Y3RhAl3Ge2 (P-62m) / r²SCAN / volume: 20 Å³/atom
trigonal Cr₂CsO₈Pd (No. 147) / r²SCAN / volume: 16 Å³/atom
monoclinic Hf₃N₆NbSc₂ (No. 12) / r²SCAN / volume: 11 Å³/atom
triclinic FeLaSn₂ (No. 2) / r²SCAN / volume: 25 Å³/atom
SrRh4Si4 (P42/nmc) / r²SCAN / volume: 16 Å³/atom
monoclinic Al₁₁RuSr (No. 12) / r²SCAN / volume: 17 Å³/atom
rhombohedral Mn₃NiO₈ (No. 166) / r²SCAN+U+rVV10 / volume: 10 Å³/atom
rhombohedral GeTe (No. 166) / r²SCAN+rVV10 / volume: 28 Å³/atom [experiment: GeTe (Fm-3m): volume = 27.27 Å³/atom (diffraction)]
tetragonal Ba₂CsH₁₁Mn₂ (No. 139) / r²SCAN / volume: 16 Å³/atom
monoclinic EuI₆Zr (No. 15) / r²SCAN+rVV10 / volume: 42 Å³/atom
tetragonal LiN₂Pu (No. 141) / r²SCAN / volume: 13 Å³/atom
monoclinic Pd₃Si₂Sr₂ (No. 12) / r²SCAN / volume: 21 Å³/atom
orthorhombic As₂CoLa (No. 65) / r²SCAN / volume: 21 Å³/atom
tetragonal B₂CoTi₂ (No. 127) / r²SCAN / volume: 10 Å³/atom
trigonal Ca₂Mg₄Sr₃ (No. 164) / r²SCAN / volume: 36 Å³/atom
monoclinic I₆MnNi (No. 12) / r²SCAN+U+rVV10 / volume: 33 Å³/atom
BaCu2V2O8 (I-42d) / r²SCAN+U / volume: 13 Å³/atom [experiment: volume = 12.72 Å³/atom (diffraction)]
cubic AuMn₅S₈ (No. 216) / r²SCAN / volume: 19 Å³/atom
triclinic MnNpO₅Pb (No. 2) / r²SCAN+U / volume: 16 Å³/atom
tetragonal NbPd₂Ti₃ (No. 123) / r²SCAN / volume: 16 Å³/atom
orthorhombic HfMo₆Ta₅ (No. 71) / r²SCAN / volume: 17 Å³/atom
CaAg4 (I4/m) / r²SCAN / volume: 20 Å³/atom
tetragonal Pd₂TaTi (No. 123) / r²SCAN / volume: 16 Å³/atom
monoclinic Cl₃CuRb (No. 15) / r²SCAN+rVV10 / volume: 25 Å³/atom [experiment: Cl3CuRb (Pbcn): volume = 25.63 Å³/atom (diffraction)]